PBEsol run on Mg-La compound MgLa2 in No. 123 finished: calculated band gap = 0.00 eV
HSE06 run on Y-Ru-Rh compound Y6RuRh5 in No. 65 finished: calculated band gap = 0.00 eV
BEEF-vdW run on ordered RhPSe0.75S0.25 in No. 146 finished: calculated band gap = 1.06 eV
HSEsol run on BeP2 (beryllium phosphide) in No. 92 finished: calculated band gap = 2.01 eV
PBEsol run on Li2IrSi3 in P63/mmc, (10-10) surface, 12.9 Å film finished: calculated band gap = 0.00 eV; vs measured: bulk Li2IrSi3 (phase not stated): band gap = 0 eV (a metal, no gap)
r2SCAN run on BiSb7 (bismuth antimonide) in No. 160 finished: calculated band gap = 0.00 eV
N12-SX run on Cs2F4H2Si in No. 12 finished: calculated band gap = 7.34 eV
PBEsol run on MoP2 (molybdenum phosphide) in No. 36, (100) surface, film thickness 6.2 Å finished: calculated band gap = 0.00 eV; vs measured: bulk MoP2 (orthorhombic Cmc21): band gap = 0 eV (metallic, no gap)
PBEsol run on Ni-Ag-In compound Ni2AgIn2 in No. 164 finished: calculated band gap = 0.00 eV
MS2 run on HgIn2PbBr4 (mercury indium lead bromide) in No. 12 finished: calculated band gap = 1.23 eV
HSE12 run on Mg3MnO4 (magnesium manganese oxide) in No. 139, (100) surface, film thickness 6.4 Å (remark: not the ground state) finished: calculated band gap = 2.42 eV
HSE03 run on ordered Ba0.5Sr0.5Te in No. 166, (11-20) surface, film thickness 9.6 Å finished: calculated band gap = 2.19 eV
r2SCAN run on Ca-Mg-Rh compound Ca8Mg2Rh in No. 12, (001) surface, film thickness 13.4 Å finished: calculated band gap = 0.00 eV
HSE03 run on FMnRaSb in No. 129, (100) surface, film thickness 6.7 Å (remark: not the ground state) finished: calculated band gap = 0.00 eV
PBEsol+DMFT run on NbV2S6 (niobium vanadium sulfide) in No. 8 finished: calculated band gap = 0.00 eV
LDA run on Ti-V-Cr-Mn compound TiVCrMn in No. 216, (110) surface, film thickness 6.2 Å (remark: doubtful) finished: calculated band gap = 0.00 eV
MS0 run on Ba-Pt-Al compound Ba2Pt2Al in No. 166 finished: calculated band gap = 0.00 eV
HISS+SOC run on As3CuGe2 in No. 44, (010) surface, film thickness 11.8 Å finished: calculated band gap = 0.00 eV
LDA run on BeCdHgS3 (beryllium cadmium mercury sulfide) in No. 156, (11-20) surface, film thickness 5.8 Å finished: calculated band gap = 1.69 eV
rVV10 run on Hf2Se5SnTe in No. 8, sheet, 2L finished: calculated band gap = 0.00 eV
r2SCAN run on V-Mo-Pd compound V2MoPd in No. 123, (110) surface, film thickness 10.8 Å finished: calculated band gap = 0.00 eV
MGGAC run on TiNb2Si6 (titanium niobium silicide) in No. 21, (001) surface, film thickness 19.7 Å finished: calculated band gap = 0.00 eV
BEEF-vdW run on NOSc2 in No. 15 finished: calculated band gap = 0.00 eV
HSE06 run on TaNiP (tantalum nickel phosphide) in No. 62 finished: calculated band gap = 0.00 eV
r2SCAN run on B-O5Ta2, (110) surface, film thickness 9.1 Å finished: calculated band gap = 3.47 eV; vs measured: bulk O5Ta2 (phase not stated): band gap = 3.9 eV
PBEsol run on CmAs, (001) film, approx. 12 Å thick, with Er on the outermost Cm sites finished: calculated band gap = 0.00 eV
HSE06 run on ScCuIn in P-62m finished: calculated band gap = 0.00 eV
HISS run on Ca-Mg compound Ca4Mg in No. 87, (110) surface, film thickness 20.3 Å finished: calculated band gap = 0.00 eV
r2SCAN run on PtV2Se6 (platinum vanadium selenide) in No. 12, sheet, thickness 1 layer finished: calculated band gap = 0.00 eV
r2SCAN run on ordered In0.1Ga0.1Al0.8P0.8Sb0.2 in No. 5 finished: calculated band gap = 0.72 eV
HSE12 run on La-Rh-Sn compound LaRhSn2 in No. 63, (001) surface, film thickness 6.9 Å finished: calculated band gap = 0.00 eV
MS-B86bl run on BCGa2V4 in No. 6 finished: calculated band gap = 0.00 eV